First-principles data

Compound  Space group  System  Theory  Remark  Result  experimental value
GeSi3O8  C2  neutral Si vacancy defect (site 2 of 2), 24-atom simulation cell, with respect to the elemental phases  LDA  -  ΔE_f 15.58 eV  -
alpha-titanium(II) oxide (100)  -  slab thickness = 12.3 Å  PBEsol  -  E_vac − E_F 3.25 eV  TiO (phase not stated): work function = 4.7 eV (photoemission spectroscopy)
W3NbS8  Cm  2D slab, layer count 1  r2SCAN+rVV10  -  E_vac − E_F 5.93 eV  -
GaScO3  R32  neutral Sc vacancy, 40-atom cell  PBEsol  -  mean radial displacement of the defect's first coordination shell (positive outward) 0.211 Å; largest displacement of a host atom 0.403 Å  -
In3GaAlP4As  Cm  -  PBEsol  -  enthalpy of formation -0.29 eV atom⁻¹  -
HfZrTiN3  Imm2  (010) surface, 9.0 Å film  r2SCAN  doubtful  near-Fermi-level density of states (DOS, window half-width ≈ 0.2 eV) 0.444 states/eV per atom  -
trigonal tellurium (0001)  -  slab thickness = 17.9 Å  PBEsol+D3(BJ)  doubtful: it includes the strain energy of another functional's geometry  surface energy γ 0.76 J/m^2  -
Cd2MgPAs (11-20)  P3m1  slab thickness = 4.2 Å  revPBE  -  VBM depth below vacuum 4.78 eV  -
orthorhombic magnesium silicon nitride  Pna21  neutral native Mg interstitial, supercell of 32 atoms  PBE  -  largest displacement of a host atom 1.574 Å  -
CuPt-ordered In2AsSb (11-20)  -  slab thickness = 4.5 Å  PBEsol  -  computed direct band gap 1.496 eV  InAs0.50Sb0.50 (alloy, zinc blende, F-43m): band gap = 0.11 eV (film, 5 K, magneto-infrared transmission)
In2AlAsSb2  P3m1  S substituting for Sb (next to 1 Al and 3 In), 1 in 8  r2SCAN  -  lattice parameter along the a axis 4.400 Å; length of lattice vector c 10.88 Å; average bond length at the dopant site (4 nearest neighbors) 2.621 Å; relative change in mean atomic volume -1.716 %  -
Sn2Hf2S3Te3Se2  Pm  -  PBE+D3(BJ)  -  mean atomic volume 26.6 Å³/atom  -
Cu3AgCo  Imm2  -  SevenNet-l3i5 (machine-learned potential)  -  bulk modulus K 128 GPa  -
Au3Nb  Fm-3m  -  MACE-MPA-0 (machine-learned potential)  -  mean atomic volume 18.0 Å³/atom  -
GeSi3C3Sn  P3m1  neutral Si vacancy (next to 4 C), 32-atom cell  LDA  -  near-Fermi-level density of states (DOS, window half-width ≈ 0.4 eV) 0.165 states/eV per atom  -
antifluorite dilithium selenide (110)  -  slab thickness = 17.0 Å  HSE06@PBE  -  VBM depth below vacuum 5.81 eV  -
InBi2SbTe6  Cm  -  PET-OMat-S+D3(BJ) (machine-learned potential)  -  bulk modulus K 36 GPa  -
AlB2P3 (11-20)  P3m1  slab thickness = 5.1 Å  PET-OMAD-S+D3(BJ) (machine-learned potential)  -  surface energy γ 1.55 J/m^2  -
AuRbSe  Cmcm  neutral Au vacancy defect, 24-atom supercell at +1.5% (001) epitaxial strain  PBEsol  -  mean radial displacement of the defect's first coordination shell (positive outward) 0.143 Å; largest displacement of a host atom 0.349 Å  -
ZnCdTe2 (11-20)  R3m  slab thickness = 9.0 Å  PBE0@PBE  -  computed band gap E_g 2.90 eV  -
W2GeSi3  Aem2  Al substituting for Si (next to 5 Si and 5 W), 5.56% Al  LDA  -  lattice parameter along the a axis 9.086 Å; length of lattice vector b 4.544 Å; length of lattice vector c 7.895 Å; average bond length at the dopant site (10 nearest neighbors) 2.639 Å; relative change in mean atomic volume 0.370 %  -
PbSiC2  P3m1  Ga replacing Si (site 2 of 3), 1 out of 9  PBE  doubtful  cell spin magnetic moment 0.000 Bohr magnetons; maximum site-projected spin moment 0.000 Bohr magnetons  -
Ta3HfSe8  Pmmm  -  PBEsol  -  enthalpy of formation -0.72 eV atom⁻¹  -
ZrTaB4  P6/mmm  neutral Ta vacancy, 24-atom cell  r2SCAN  -  near-Fermi-level density of states (DOS, window half-width ≈ 0.4 eV) 0.121 states/eV per atom  -
AlGaN2  P3m1  neutral Al vacancy defect, 36-atom simulation cell, with respect to the elemental phases  PBE+D3(BJ)  doubtful: it includes the strain energy of another functional's geometry  ΔE_f 9.64 eV  -
Sn2SSe3  Cm  2D slab, layer count 1  HSE06@PBE  -  computed direct band gap 1.630 eV  -
SnGe  R-3m  Sb substituting for Sn, 1 in 14  LDA  -  near-Fermi-level density of states (DOS, window half-width ≈ 0.4 eV) 0.196 states/eV per atom  -
Nb2CN  Pm  B replacing C (site 1 of 3), 1 out of 6  SevenNet-l3i5 (machine-learned potential)  -  substitution energy E_sub -0.46 eV  -
Sn7Ge  P-43m  -  PBE  -  near-Fermi-level density of states (DOS, window half-width ≈ 0.4 eV) 0.120 states/eV per atom  -
In2Pd  -  film with its surfaces parallel to the (010) planes, ~7 Å slab cut parallel to {100} of the tetragonal parent structure, with Au occupying the outermost In sites  LDA  doubtful  near-Fermi-level density of states (DOS, window half-width ≈ 0.2 eV) 0.449 states/eV per atom  -
MgO (magnesia)  -  (110) slab, slab thickness = 4.5 Å  HSEsol  -  E_vac − E_CBM 2.91 eV  MgO (rocksalt, Fm-3m): electron affinity = 0.85 eV (300 K)
Ti4Co7Ge6  Im-3m  Au substituting for Co (4-fold site), 7.14% Au  LDA  -  cell spin magnetic moment 0.002 Bohr magnetons; maximum site-projected spin moment 0.004 Bohr magnetons  -